Calculated properties

With DFT-r2SCAN, we obtain for tetragonal PdRe<sub>4</sub>Se<sub>2</sub>Ta<sub>12</sub> in I4/mmm (remark: the magnetic order is undecided) a net magnetic moment of 0.02 μB/atom.

With DFT-r2SCAN, we obtain for rhabdophane-type lanthanum phosphate a net magnetic moment of 0.00 μB/atom.

Calculations on monoclinic ClLuS in P2<sub>1</sub>/c with r2SCAN+rVV10 yield a net magnetic moment of 0.00 μB/atom.

Calculations on Ni2GeSi in P21/m with DFT-r2SCAN yield a net magnetic moment of 0.00 μB/atom.

Calculations on monoclinic Br<sub>2</sub>CaLaSb in P2<sub>1</sub>/m with DFT-PBE yield a net magnetic moment of 0.00 μB/atom.

Calculations on tetragonal Ge<sub>2</sub>Ni<sub>2</sub>Tl in I4/mmm with r2SCAN+rVV10 yield a net magnetic moment of 0.00 μB/atom.

Calculations on RbCdICl2 in P4/mbm with DFT-r2SCAN yield a net magnetic moment of 0.00 μB/atom.

With DFT-r2SCAN, we obtain for rhombohedral Au<sub>3</sub>InKNa in R3m a net magnetic moment of 0.00 μB/atom.

With DFT-r2SCAN, we obtain for rhombohedral GdKPt<sub>3</sub>Sn in R3m a net magnetic moment of 1.22 μB/atom.

With DFT-r2SCAN, we obtain for orthorhombic RuSb<sub>2</sub>Te in Immm a net magnetic moment of 0.00 μB/atom.

Calculations on tetragonal AgBO<sub>4</sub>Si in I-4 with DFT-r2SCAN yield a net magnetic moment of 0.00 μB/atom.

Calculations on tetragonal H<sub>6</sub>Mg<sub>2</sub>V in P4<sub>2</sub>/mnm with DFT-r2SCAN yield a net magnetic moment of 0.00 μB/atom.

With DFT-HSE06, we obtain for Na2TeO4 in Imma a net magnetic moment of 0.00 μB/atom.

Calculations on orthorhombic Fe<sub>7</sub>Mn<sub>2</sub>Pt<sub>3</sub>Si<sub>8</sub> in Pmmm with DFT-PBE yield a net magnetic moment of 0.00 μB/atom.

Calculations on Cs3Ge5H in P63/mmc with r2SCAN+rVV10 yield a net magnetic moment of 0.00 μB/atom.

With r2SCAN+rVV10, we obtain for monoclinic F<sub>6</sub>GaKTl<sub>2</sub> in C2/m a net magnetic moment of 0.00 μB/atom.

Calculations on rhombohedral FeGaMn<sub>2</sub>O<sub>6</sub> in R3 with r2SCAN+U yield a net magnetic moment of 0.00 μB/atom.

With r2SCAN+rVV10, we obtain for Pd3Sn2P2 in R-3m a net magnetic moment of 0.00 μB/atom.

With r2SCAN+rVV10, we obtain for CaBe2(BO3)2 in P-1 a net magnetic moment of 0.00 μB/atom.

Calculations on monoclinic Ba<sub>2</sub>MnNbO<sub>6</sub> in C2/c with r2SCAN+U yield a net magnetic moment of 0.00 μB/atom.

With DFT-r2SCAN, we obtain for triclinic CsI<sub>4</sub>KTe in P-1 a net magnetic moment of 0.00 μB/atom.

Calculations on hexagonal Li<sub>3</sub>BO<sub>3</sub> (lithium orthoborate) in P6<sub>3</sub>/m with DFT-r2SCAN yield a net magnetic moment of 0.00 μB/atom.

Calculations on orthorhombic LaO(NO<sub>3</sub>) (lanthanum oxynitrate) in Pmmn with r2SCAN+D4 yield a net magnetic moment of 0.00 μB/atom.

Calculations on hexagonal MgN<sub>2</sub>W in P6<sub>3</sub>/mmc with DFT-PBE yield a net magnetic moment of 0.00 μB/atom.

Calculations on monoclinic CrCuF<sub>6</sub> in P2<sub>1</sub>/c with r2SCAN+U yield a net magnetic moment of 0.12 μB/atom.

Calculations on Gd2MgSe4 in I-42d with DFT-r2SCAN yield a net magnetic moment of 0.00 μB/atom.

Calculations on tetragonal As2 Ru1 U1 in No. 129 with DFT-r2SCAN yield a net magnetic moment of 0.00 μB/atom.

Calculations on double perovskite CoFeO<sub>6</sub>Sr<sub>2</sub> in Fm-3m with r2SCAN+U yield a net magnetic moment of 0.70 μB/atom. In the lab, SrFe0.5Co0.5O3 (alloy, Pm-3m) shows a saturation moment per atom of 0.604 μB.

With r2SCANh, we obtain for ZnBe2N2 in Cm a net magnetic moment of 0.00 μB/atom.

With DFT-r2SCAN, we obtain for tetragonal CuF<sub>9</sub>K<sub>7</sub> in P4/mmm a net magnetic moment of 0.00 μB/atom.

Calculations on monoclinic CrFeLi<sub>2</sub>O<sub>4</sub> in C2/c with DFT-PBE yield a net magnetic moment of 0.00 μB/atom.

Calculations on orthorhombic CaGd<sub>2</sub>O<sub>5</sub>Sr in Cmcm with DFT-PBE yield a net magnetic moment of 0.00 μB/atom.